BaSrZrTaO6 (I-4m2) by DFT (LDA) -> computed energy band gap 0.00 eV
HfMoNb (No. 107) by DFT-PBEsol -> computed energy band gap 0.00 eV
BaSrGeAs2 (P21), +0.75% biaxial strain in the (001) plane by DFT (r2SCAN) -> computed energy band gap 0.72 eV
In2AlSb3 (I4/mmm), +3% uniaxial strain along [110] by hybrid DFT (HSE06) -> computed energy band gap 0.00 eV
Al2B5N8Sc (No. 156) by HSE06+D3(BJ) -> computed energy band gap 0.00 eV
Ag2Ni (No. 164) by r2SCAN+rVV10 -> computed energy band gap 0.00 eV
Au2GaBSe4 (Ama2) by DFT (LDA) -> computed energy band gap 0.00 eV
PbZn3Se3Te (Imm2), on the lattice of CdZn3Se3Te by GW (G0W0@r2SCAN) -> computed energy band gap 0.93 eV
Au2Mg3Pt (No. 123) by HSE03 -> computed energy band gap 0.00 eV
Ga3U (No. 123) by hybrid DFT (HSE06) (remark: not the ground state) -> computed energy band gap 0.00 eV [expt.: Ga3U (Pm-3m): band gap 0 eV (a metal, no gap)]
Ga5H9 (No. 107), 1 GPa by HSEsol -> computed energy band gap 2.97 eV
Pd2Cd (P63/mmc) by HSEsol -> computed energy band gap 0.00 eV
NiPd3Au2Sn8 (Pm) by DFT (r2SCAN) -> computed energy band gap 0.00 eV
Ag3GaSr4 (No. 25) by HISS -> computed energy band gap 0.00 eV
beta-oxygen, -1% biaxial strain parallel to (0001) by TM -> computed energy band gap 1.70 eV
Ge3SiTa4Zr4 (No. 6), lattice fixed to that of Zr4Mo4SiGe3 by hybrid DFT (HSE06) -> computed energy band gap 0.00 eV
Co4RuAl3 (P4mm) by AM05 -> computed energy band gap 0.00 eV
Sn3S2Se4 (P-3m1), P-3m1 order with 17% unlike pairs by rev-vdW-DF2 -> computed energy band gap 0.55 eV
Al2Cr6O (No. 164) by hybrid DFT (HSE06) -> computed energy band gap 0.00 eV
LaRh2Si2 (No. 139) by hybrid DFT (HSE06) -> computed energy band gap 0.00 eV
Ag3CuSe2 (Ibam) by DFT (LDA) -> computed energy band gap 0.16 eV
SrRh2SiGe (P4/nmm) by hybrid DFT (HSE06) -> computed energy band gap 0.00 eV
Hf4STe (No. 38) by hybrid DFT (HSE06) -> computed energy band gap 0.00 eV
CdGa6Hf3Hg2 (No. 12) by DFT-PBEsol -> computed energy band gap 0.00 eV